r2SCANh predicts that a substitutional Ga impurity at the Al site (Ga_Al) (site 2 of 3) in Al3B2P5 (space group R3m) (1 in 9) has a computed largest Eg near the Fermi energy of 1.691 eV and a computed energy separation between the highest filled and lowest empty states of 1.691 eV.

DFT-PBEsol gives a substitutional Ga impurity at the Ir site (Ga_Ir) in Ca4IrO6 (space group R-3c) (1 in 4) a computed largest Eg near the Fermi energy of 2.673 eV and a computed energy separation between the highest filled and lowest empty states of 0.000 eV.

Measurements on undoped ThNF (R-3m) find a band gap of 3.0 eV (approximate experimental value). HISS predicts that a substitutional Ta impurity at the Th site (Ta_Th) in ThNF (space group R-3m) (1 in 8) has a computed largest Eg near the Fermi energy of 2.889 eV, a computed energy separation between the highest filled and lowest empty states of 1.076 eV, a total spin magnetic moment of the cell of 1 μ_B and a max. atomic spin moment ms of 0.040 μ_B.

hybrid DFT (HSE06) gives Li substituting for Ag (5-fold site) in Ag2HPO4 (space group P3112) (1 in 6) a computed largest Eg near the Fermi energy of 3.081 eV and a computed energy separation between the highest filled and lowest empty states of 3.081 eV.

hybrid DFT (HSE06) predicts that HgZn4SSe4 (space group R3m) has a computed largest Eg near the Fermi energy of 1.212 eV and a computed energy separation between the highest filled and lowest empty states of 1.212 eV.

Experimentally, GaF3 (R-3c) has a band gap of 9.8 eV. hybrid DFT (HSE06) predicts that GaF3 (space group Cmcm) has a computed largest Eg near the Fermi energy of 7.519 eV and a computed energy separation between the highest filled and lowest empty states of 7.519 eV.

r2SCANh predicts that a neutral Li vacancy in LiNi2IO6 (space group R3) (40-atom cell) has a computed largest Eg near the Fermi energy of 2.315 eV, a computed energy separation between the highest filled and lowest empty states of 0.000 eV, a total spin magnetic moment of the cell of 1 μ_B and a max. atomic spin moment ms of 1.713 μ_B.

r2SCAN+rVV10 predicts that Zn2Si3O8 (space group C2/m) has a computed largest Eg near the Fermi energy of 4.025 eV and a computed energy separation between the highest filled and lowest empty states of 4.025 eV.

DFT-PBEsol predicts that a substitutional P impurity at the O site (P_O) in gahnite (ZnAl2O4) (1 in 16) has a computed largest Eg near the Fermi energy of 1.595 eV and a computed energy separation between the highest filled and lowest empty states of 0.000 eV.

vdW-DF3-opt2 gives neutral antisite Pb on the Sn sublattice (Pb_Sn) in a sheet of PbSnSe2 (36-atom cell) a computed largest Eg near the Fermi energy of 0.676 eV and a computed energy separation between the highest filled and lowest empty states of 0.676 eV.

PBEsol0 predicts that KPdH (space group Cmcm) has a computed largest Eg near the Fermi energy of 2.500 eV and a computed energy separation between the highest filled and lowest empty states of 2.500 eV.

DFT-PBEsol predicts that SrReO3 (space group C2/m) has a computed largest Eg near the Fermi energy of 0.600 eV and a computed energy separation between the highest filled and lowest empty states of 0.600 eV.

AM05 gives a neutral Te interstitial in Zn4Se3Te (space group I-42m) (32-atom cell) a computed largest Eg near the Fermi energy of 0.854 eV and a computed energy separation between the highest filled and lowest empty states of 0.854 eV.

hybrid DFT (HSE06) predicts that a substitutional Nb impurity at the vanadium site (Nb_V) in SrVSi2O7 (space group P2_1/m) (1 in 4) (remark: doubtful: the run may have ended in a false, metastable or unconverged electronic or spin state) has a computed largest Eg near the Fermi energy of 2.196 eV, a computed energy separation between the highest filled and lowest empty states of 2.196 eV and a total spin magnetic moment of the cell of 2 μ_B.

DD-r2SCANH predicts that a substitutional Rb impurity at the Cs site (Rb_Cs) (14-fold site) in Cs3PtH5 (space group P4/mbm) (1 in 12) has a computed largest Eg near the Fermi energy of 4.226 eV and a computed energy separation between the highest filled and lowest empty states of 4.226 eV.

When undoped AgCl (Fm-3m) is measured, the band gap is 3.2 eV (298 K). DSH gives a substitutional Te impurity at the Cl site (Te_Cl) in rock-salt AgCl (space group Fm-3m) (3.7% Te) a computed largest Eg near the Fermi energy of 1.397 eV.